Simulation summary

Within revPBE, the (001) facet of high-temperature clinoenstatite (MgSiO3) [C2/c] (slab thickness = 9.9 Å) is found to have an E_vac − E_CBM of 3.0 eV.

Within MACE-MPA-0+D3(BJ) (machine-learned potential), Y2TaNbO8 [C2] is found to have an arithmetic mean of the Voigt and Reuss shear moduli of 68.31 GPa, a Young's modulus E in the Hill approximation of 178.0 GPa, a highest phonon frequency at q = 0 for the cell used in the calculation of 783.9 cm⁻¹, a ΔE_mix vs. C2/c YNbO4 and C2/c YTaO4 of 0.465 meV/atom, a ν (Hill average) of 0.303 and a longitudinal wave speed cL in a polycrystal of 6.138 km/s.

Within DFT (LDA), an ultrathin sheet of r-BN [R3m] (1L) is found to have a calculated direct gap Eg,dir of 4.615 eV. Experiment gives BN (hexagonal (layered), P63/mmc) a smallest direct gap of 6.42 eV (film, 300 K, photocurrent excitation spectroscopy).

Within PET-OMAD-S (machine-learned potential), Ta2Nb13C6N9 [Cm] (long dopant–dopant distance) is found to have an E(pair) − E(isolated defects) of -0.018 eV.

an ordered Hf0.5Ti0.5Si2(110) slab [F222] (slab thickness = 8.5 Å) was studied in AM05 (remark: doubtful: it includes the strain energy of another functional's geometry), where its surface formation energy equals 2.5 J m-2.

Within DFT-r2SCAN, a tin dopant on a zirconium site in Hf2ZrTi2N5 [R3m] (substituted fraction x = 1/4) is found to have a DOS near EF (about ±0.4 eV) of 0.337 states/eV per atom.

A sheet of Sc4SeTeS4 was studied in MACE-MPA-0 (machine-learned potential), where its alloy formation energy referenced to the corresponding Sc4SeTe5 and Sc4SeS5 sheets equals 28.07 meV/atom.

Within DFT-PBEsol, the (110) surface of B2 CoFe [Pm-3m] (9.9 Å film) is found to have a mean nearest-neighbour (NN) spacing of 2.388 Å, an extent of the slab's atomic coordinates along the surface normal of 7.968 Å and a minimum nearest-neighbour distance of 2.328 Å.

A zirconium dopant on a niobium site in ordered Ta0.5Nb0.5W [P2/m] (with 12.5% zirconium) was studied in DFT (LDA) (remark: doubtful: the k-mesh, or the interpolation on it, may be too coarse), where its DOS near EF (about ±0.4 eV) equals 0.720 states/eV per atom.

a 6H-ZnS(10-10) slab (slab thickness = 11.1 Å) was studied in DFT-PBE, where its surface formation energy equals 0.7 J m-2.

Within PBE+D3(BJ), Si substituting for Sb in Cu3SbSe4 [I-42m] (1 in 4) (remark: doubtful: it includes the strain energy of another functional's geometry) is found to have an energy of substitution of -0.9 eV.

Within DFT-PBEsol, Nb2Co2SnPb [P-4m2] is found to have a volume of 17 Å³ per atom.

An ultrathin sheet of WS2 [P6_3/mmc] (5L) was studied in PBE+D3(BJ), where its E_vac − E_CBM equals 4.1 eV. Measurements on WS2 (R3m) find an electron affinity of 3.62 eV (film, 1 layer, inverse photoemission with UPS).

Within PBE+D3(BJ), an ultrathin sheet of PbZnSeTe [R3m] (2L) is found to have a calculated direct gap Eg,dir of 1.100 eV.

Within DFT-PBE, a film with its surfaces parallel to the (110) planes of ReRh (slab thickness ca. 10 Å, Miller indices {100} in the underlying cubic lattice, Pt substitution at the outermost Rh positions) is found to have a calculated energy band gap of 0.0 eV.

Within DFT-PBEsol, the (010) surface of BaSb2 [C2/m] (12.9 Å film) is found to have a DOS near EF (about ±0.2 eV) of 0.510 states/eV per atom.

The (11-20) surface of Cd2SeTe [P3m1] (9.1 Å film) was studied in PBE0@PBE, where its IP equals 6.4 eV.

Within DFT-PBE, a neutral missing arsenic atom in MnAs2O6 [P-31m] (27-atom cell, chemical potentials of the pure elements) (remark: doubtful) is found to have a defect formation enthalpy ΔHf of 4.8 eV.

A neutral Mo-on-W antisite in WMoSe4 [Pmmn] (24-atom cell, from the pure elements) was studied in vdW-DF2 (remark: doubtful: it includes the strain energy of another functional's geometry), where its defect formation enthalpy ΔHf equals -0.5 eV.

a CrSi2(110) slab [I4/mmm] (slab thickness = 8.6 Å) was studied in DFT-r2SCAN (remark: doubtful), where its work function equals 4.3 eV. As measured, CrSi2 (P6222) has a work function of 3.9 eV (approximate mid-value of reported values).

Within rev-vdW-DF2, a neutral missing silicon atom in HfTiGe2Si2 [F222] (36-atom cell, chemical potentials of the pure elements) (remark: doubtful: it includes the strain energy of another functional's geometry) is found to have a defect formation enthalpy ΔHf of 2.0 eV.

Ga substituting for Zn in ZnO [F-43m] (1 in 16) was studied in DFT-PBEsol, where its unit-cell edge length a equals 4.568 Å, its average bond length at the dopant site (4 nearest neighbors) equals 1.884 Å and its relative variation of the volume per atom equals 0.647 %.

a 4H-SiC(10-10) slab [P6_3mc] (film thickness: 10.7 Å, termination: H) was studied in DFT (LDA), where its calculated energy band gap equals 2.5 eV. In experiments on bulk SiC (4H, P63mc), the band gap is 3.26 eV (300 K).

GeSi2C2Sn [P3m1] was studied in PBE+D3(BJ), where its DOS near EF (about ±0.4 eV) equals 0.126 states/eV per atom.

An ultrathin sheet of AsSbI6 [R3] (2L) was studied in r2SCAN+rVV10, where its IP equals 6.2 eV.

A neutral missing germanium atom (4-fold site) in GeSi2N4 [R3m] (28 atoms/cell) was studied in DFT (LDA), where its average outward displacement of the defect's nearest neighbors equals 0.134 Å and its maximum displacement of a host atom from its unrelaxed position equals 0.152 Å.

WTeMo2O12 [Cm] was studied in LAK (remark: doubtful: it includes the strain energy of another functional's geometry), where its ΔE_mix vs. Cmm2 WMoO6 and Cmm2 TeMoO6 equals 1.643 meV/atom.

Within DFT-PBE, an ordered Zr0.5Ti0.5O2(100) slab [C2/m] (slab thickness = 5.1 Å) is found to have an IP of 5.9 eV.

A sheet of Ge4P2BrCl was studied in DFT-PBE, where its calculated largest spacing between adjacent energy levels near the Fermi level equals 1.167 eV and its calculated energy gap between occupied and unoccupied states equals 1.167 eV.

Within vdW-DF-cx, an ordered Ge0.5Si0.5O2(110) slab [C222_1] (slab thickness = 5.0 Å) is found to have an E_vac − E_CBM of 4.0 eV.

Sr2NiTeO6 [I4/m] was studied in r2SCAN+rVV10 (remark: not the ground state), where its maximum local spin moment equals 1.669 Bohr magnetons.

Within DFT-r2SCAN, a manganese dopant on a tungsten site in β-WSi2 (substituted fraction x = 1/9) is found to have an energy of substitution of 0.7 eV.